DFT results

formula & space group & case & expt. & method & remark & highest Γ-point phonon frequency [cm⁻¹] \\
\hline
RbO$_3$Cl & R3m & - & - & DFT (r2SCAN) & without LO-TO splitting & 911 \\
ZnIn$_2$Te$_4$ & P$\bar{4}$2m & - & ZnIn2Te4 (I-4): highest zone-centre phonon = 171 cm⁻¹ (far-infrared reflectivity) & DFT (r2SCAN) & without LO-TO splitting & 180 \\
Hf$_2$ZnN & P6$_3$/mmc & at 1.5 GPa & - & hybrid DFT (HSE06) & without LO-TO splitting & 564 \\
MgCd2AsClI2 & Pm & on the lattice of MgZn2AsClI2 & - & hybrid DFT (HSE06) & without LO-TO splitting & 332 \\
LiLa2NbO6 & P21/c & +4.5% shear strain between [001] and [010] & - & DFT-PBEsol & without LO-TO splitting & 707 \\
NaGaSi & P6$_3$/mmc & - & - & DFT-PBEsol & without LO-TO splitting & 393 \\
γ-TiAl & - & -1% uniaxial strain along [001] & - & optB88-vdW & without LO-TO splitting & 300 \\
Al$_2$BPAs$_2$ & P3m1 & - & - & DFT-PBEsol & without LO-TO splitting & 645 \\
In$_3$P$_2$As & P$\bar{4}$m2 & - & - & DFT-PBEsol & without LO-TO splitting & 320 \\
MgSn$_4$Se$_5$ & R$\bar{3}$m & -0.5% biaxial strain in the (0001) plane & - & PET-OMat-S (machine-learned potential) & without LO-TO splitting & 230 \\
BaScS$_2$F & P4/mmm & - & - & PET-MAD-S 1.6 (machine-learned potential) & without LO-TO splitting & 376 \\
Rb$_2$LiScF$_6$ & Fm$\bar{3}$m & - & - & DFT (r2SCAN) & without LO-TO splitting & 497 \\
ZnIn$_2$S$_2$Se$_2$ & P1 & at 6 GPa & - & hybrid DFT (HSE06) & without LO-TO splitting & 346 \\
InAl$_3$Se$_4$ & P6$_3$mc & - & - & CHGNet 0.3.0+D3(BJ) (machine-learned potential) & without LO-TO splitting & 434 \\
Ta4Nb4MnFe & Cmmm & - & - & DFT-PBEsol & without LO-TO splitting & 254 \\
Ag$_2$InAuSn$_2$ & P$\bar{4}$m2 & - & - & SevenNet-l3i5 (machine-learned potential) & doubtful: it relaxed to a cell whose proportions differ from the given one's by over 8%; without LO-TO splitting & 129 \\